| crystal | space group | case | theory | remark | computed band gap [eV] | measured |
|---|---|---|---|---|---|---|
| trigonal In2TeSe | No. 156 | ultrathin sheet, 3 layers | HSE06@PBE | - | 1.16 | - |
| half-Heusler YPtBi(110) surface | - | 11.9 Å film | HSE | doubtful: the step to a band edge, which was taken from another method's bands, may not hold here | 0.16 | - |
| orthorhombic Hf2As2BrI | No. 25 | ultrathin sheet, 1 layer | PBE+D3(BJ) | - | 0.00 | - |
| monoclinic MgSiO3(001) surface | No. 12 | 11.1 Å film | PBE+D3(BJ) | - | 2.55 | bulk MgSiO3 (enstatite, Pbca): band gap = 8.8 eV (300 K, normal-incidence specular reflectance) |
| orthorhombic Ta2TiC3(010) surface | No. 71 | 8.9 Å film | BLYP | - | 0.00 | - |
| orthorhombic In3Al2P5 | No. 44 | - | HSE06@PBE | - | 1.89 | In3Al2P5 (alloy, P63mc): band gap = 2.23 eV (nanostructure, 300 K, photoluminescence) |
| anatase-type ZrO2 | I41/amd | - | PW91 | - | 3.88 | ZrO2 (phase not stated): band gap = 5.8 eV |
| orthorhombic In4GaP2As3(100) surface | No. 44 | 6.4 Å film | r²SCAN | - | 0.68 | - |
| GeSiN2O | P21 | (001) surface, 9.6 Å film | HSE06@PBE | - | 4.13 | - |
| Hf4Zr2C5N | Cm | - | r²SCAN | - | 0.00 | - |
| monoclinic As4S3Se3 | No. 8 | ultrathin sheet, 1 layer | HSE06@PBE | - | 1.45 | bulk As4S3Se3 (amorphous): optical gap = 2.0 eV |
| ZnSnSb2 | - | (001) slab, about 14 Å thick | HSE | - | 0.00 | - |
| orthorhombic GeSe | - | ultrathin sheet, 2 layers | HSE06@PBE | - | 1.51 | GeSe (Pnma): band gap = 1.26 eV (nanostructure, 4 layers, diffuse reflectance) |
| cubic WAu | No. 221 | - | MS2 | - | 0.00 | - |
| vacancy-ordered double perovskite Rb2PdCl6(111) surface | - | 17.1 Å film | vdW-DF | - | 1.24 | - |
| monoclinic In6Te3Se2S | No. 8 | - | HSE | - | 1.13 | - |
| TiO2 | - | (110) slab, about 12 Å thick, with Se for the outermost O | GGA-PBEsol | - | 0.00 | - |
| tetragonal GeSiN2 | No. 122 | - | LDA | - | 0.00 | - |
| BaZnF4 | Cmc21 | (010) surface, 14.6 Å film | B3LYP | - | 7.22 | - |
| tetragonal Li2MgZrO4(100) surface | No. 119 | 6.3 Å film | HSE | - | 4.51 | - |
| NaCl-type NaBr | - | - | GW (G0W0@PBEsol) | - | 6.54 | band gap = 7.5 eV (NaCl structure, approximate value) |
| hexagonal TiCrP(10-10) surface | No. 189 | 16.6 Å film | r²SCAN | doubtful | 0.00 | - |
| rhombohedral PbMgSe2(11-20) surface | No. 166 | 8.1 Å film | r²SCAN | - | 2.14 | - |
| orthorhombic Hf2Ta3C5 | No. 71 | - | WC | - | 0.00 | - |